compound & method & volume per atom [Å^3/atom] & experimental value \\
\hline
scheelite-type calcium tungstate & PBEsol & 12.8 & volume 13.04 Å³/atom (298 K, diffraction) \\